Simulation summary

With r2SCAN+rVV10, we obtain for the Sc-Zr-Bi compound ScZrBi [I4/mmm] a theoretical density of 7.97 g/cm3, a cohesive energy of 4.84 eV per atom and a DOS at EF of 1.033 per eV per atom. With PBEsol against the same mixture relaxed again, we obtain for Y3Si2 [R-3] (compare: mixture) an E(compound) − E(competing-phase mixture) in PBEsol of 65 meV atom⁻¹. Calculations on iron aluminum carbide (Fe6Al2C) [Fm-3m] with r2SCAN yield a mean atomic volume of 11.5 Å³/atom. Calculations on cubic perovskite RbUO3 with r2SCAN yield a mean atomic volume of 16.3 Å³/atom. In the lab, RbUO3 (Pm-3m) shows a volume of 16.15 Å³/atom (diffraction). With HSE06, we obtain for TlReO4 [I41/amd] a calculated smallest direct gap of 4.31 eV and a calculated electronic band gap Eg with SOC included of 4.20 eV. Calculations on platinum gold selenide (Pt2AuSe6) [C2/m] with r2SCAN yield a net spin moment of 0.00 μB per atom. With RPBE, we obtain for the (0001) face of lithium beryllium zinc phosphide (Li18BeZn5P3) [P31m] a N adsorption energy (RPBE) of -0.14 eV. With the study of a defect (r2SCAN+rVV10, against HSE06's band edges), we obtain for a B dopant on a C site in (CS2)(S12) [R-3m] a defect formation energy at mid-gap under the most favorable growth conditions of 0.61 eV. With r2SCAN, we obtain for Sc4C2SBr [R-3m] a compression modulus of 106 GPa. With r2SCAN, we obtain for vanadium oxide (V11O17) [R-3m] a mean atomic volume of 12.8 Å³/atom. Calculations on Al3Si33BC36 [Cm] with r2SCAN yield a ΔEf of -0.23 eV per atom. With derived from HSE06, and from the study of self-trapping (r2SCAN+rVV10, with the carrier's self-interaction removed), with any spin-orbit correction, we obtain for YPS4 [I4_1/acd] a calculated band gap (including any spin-orbit correction) minus the self-trapped hole level depth of 2.31 eV.